- monoclinic AgCdInPo₃ in Cm: r2SCAN+rVV10 computed band gap 0.0 eV
- gamma-CuTi-type TiAg: r2SCAN meta-GGA density 7.55 g/cm³, cohesive energy 3.83 eV/atom, states at Fermi level 0.33 per eV per atom
- orthorhombic Y₃Pt₄Si₄ in Immm, (101) surface: r2SCAN meta-GGA work function 3.0 eV
- monoclinic Ag₂CdSnSeS₃ in Cm, Pd dopant on an Ag site: the study of a defect (r2SCAN+rVV10, along one configuration coordinate) defect's Huang-Rhys factor 6.3, room-temperature width of the acceptor's emission band 0.22 eV
- orthorhombic CrCoSi in Pnma, (101) surface, slab: large: RPBE adsorption energy of C by RPBE 1.56 eV, adsorption energy of O by RPBE -1.01 eV, adsorption energy of C less that of O by RPBE 2.564 eV
- rhombohedral ScInO₃ in R3c: HSE06 with spin-orbit coupling where it matters, at 300 K density-of-states mass of the electrons in HSE06 0.40 mₑ
- LaV47N24 in Cm, dilute La solute: r2SCAN meta-GGA heat of solution of the dopant 4.65 eV, heat of solution of the dopant at saturation 5.14 eV, change of volume by one atom of the dopant 16.3 Å³, binding energy of the dopant with a vacancy 1.64 eV
- tetragonal ordered CuIn₀.₅Ga₀.₅S₂ in I4̄2m: r2SCAN+rVV10 energy of formation -0.7 eV/atom
- orthorhombic ZrSn₂Se₄ in Pbam: r2SCAN+rVV10 density 5.37 g/cm³, energy above competing phases 38 meV/atom, cohesive energy 4.30 eV/atom
- tetragonal LaMg₂Si₂ in P4/mmm: r2SCAN meta-GGA shear modulus 54 GPa, Young's modulus 128 GPa
- MgPt7(SO4)8 in P-1: r2SCAN meta-GGA shear modulus 11 GPa, Young's modulus 30 GPa
- defect stannite ZnGa2Se4 in I-42m, (001) surface: r2SCAN meta-GGA surface energy 0.5 J/m2
- empressite (AgTe): HSE06 hybrid DFT computed band gap 0.8 eV; vs experimental value: band gap 0.73 eV (orthorhombic)
- triclinic Li₄As₂O₇ in P1̄: r2SCAN meta-GGA volume 12 Å³/atom
- cubic Ti₆PdGaN₂ in Fm3̄m, (110) surface: r2SCAN meta-GGA work function 3.3 eV
- tetragonal MnNi₉Ga₂ in P4/mmm: r2SCAN meta-GGA largest atomic moment 3.52 μB, magnetisation 0.64 T, size of the spin polarisation at Fermi level 29 %, lead of parallel spins over the best other order 11 meV per magnetic atom
- trigonal MgGeTeO₆ in P3̄1c: r2SCAN meta-GGA bulk modulus 138 GPa
- BeSO4 in I-4: r2SCAN meta-GGA shear modulus 37 GPa, Young's modulus 83 GPa
- rhombohedral Ga₇Te₁₀ in R32, Mg interstitial: r2SCAN+rVV10, against HSE06's band edges defect's donor level, below the conduction-band bottom 0.90 eV, defect's deepest level, from the nearer band edge 0.68 eV
- famatinite (Cu₃SbS₄): r2SCAN+rVV10 shear modulus 29 GPa, Young's modulus 79 GPa
- DyInO3 in P63cm, (21-30) surface: r2SCAN meta-GGA surface energy 1.2 J/m2
- orthorhombic Hf₅Sn₂ in Cmcm, (010) surface: r2SCAN meta-GGA adsorption energy of whole CH4 in r2SCAN -0.19 eV
- orthorhombic Pd₂S₃ in Pmmn: r2SCAN+rVV10 energy of formation -0.3 eV/atom
- triclinic In₂₄Al₁₂ON₃₆ in P1, spin-restricted: r2SCAN meta-GGA volume 14 Å³/atom
- Cu5Au3 in Cmmm: r2SCAN meta-GGA bulk modulus 158 GPa
- CsInI2 in P21/m: r2SCAN+rVV10 computed band gap 2.9 eV
- monoclinic ordered Cu₂SiTe₀.₁₂₅Se₂S₀.₈₇₅ in Pm: r2SCANh net moment 0.0 μB/atom
- orthorhombic HoNiIr in Imma: r2SCAN meta-GGA bulk modulus 178 GPa
- orthorhombic Sr₂AgGe₃ in Fmmm: r2SCAN meta-GGA net moment 0.0 μB/atom
- tetragonal ZnMo₈O₁₀ in I4₁md, (211) surface: r2SCAN+rVV10 surface energy 2.2 J/m2
- antiperovskite Mn3NiN in Pm-3m: r2SCAN meta-GGA energy of formation -0.4 eV/atom
- B1 CaS: r2SCAN meta-GGA bulk modulus 61 GPa; vs experimental value: bulk modulus 64 GPa (high-pressure equation of state)